Simulation summary

double perovskite ErBa$_{2}$SbO$_{6}$ was studied in LDA+U, where its largest spin moment on one atom equals 2.937 μB.
MoKCs$_{2}$BrF$_{5}$ (I4mm) (+3% biaxial strain parallel to (001)) was studied in GAM, where its largest spin moment on one atom equals 2.633 μB, its energy relative to the unstrained cell equals 4.567 meV/atom and its mean in-plane stress, positive in tension equals 1.080 GPa.
AgTmSe$_{2}$ (P-42$_{1}$m) was studied in HSE06, where its largest spin moment on one atom equals 1.972 μB.
Mn$_{2}$HgCdTe$_{4}$ (P3m1) was studied in HSE06 (remark: not the ground state), where its largest spin moment on one atom equals 4.699 μB.
Within HSE06, RhPbF$_{6}$ (R-3) is found to have a largest spin moment on one atom of 0.779 μB.
As measured, unstrained RuLaBa2O6 (P-1) has an ordered moment of 1.96 μB (powder, for Ru, neutron diffraction). Within mBJ, RuLaBa$_{2}$O$_{6}$ (R-3) (-1% uniaxial deformation along [0001]) (remark: not the ground state) is found to have a largest spin moment on one atom of 2.113 μB.
CsRb3Ni2O4 (Amm2) was studied in PBEsol+U, where its largest spin moment on one atom equals 1.455 μB.
ZrCoF$_{6}$ (R-3) (at a pressure of 3 GPa) was studied in PBEsol, where its largest spin moment on one atom equals 2.620 μB.
Within HSE06, NaRuF6 (R-3, no. 148) (-1% biaxial strain in the (0001) plane) (remark: doubtful: it relaxed to a cell whose proportions differ from the given one's by over 8%) is found to have a largest spin moment on one atom of 1.895 μB, an energy relative to the unstrained cell of 0.070 meV/atom and a mean in-plane stress, positive in tension of -0.042 GPa.
MnLa$_{2}$O$_{4}$ (I4/mmm) was studied in r2SCAN+rVV10, where its largest spin moment on one atom equals 2.833 μB.
CrSr$_{2}$O$_{2}$Cl$_{2}$ (I4/mmm) (using the Sr$_{2}$CoO$_{2}$Cl$_{2}$ cell parameters) was studied in r2SCAN-L, where its largest spin moment on one atom equals 3.524 μB.
Within rVV10, LiScNiGe (F-43m) (on the lattice of LiScNiSi) is found to have a largest spin moment on one atom of 0.000 μB.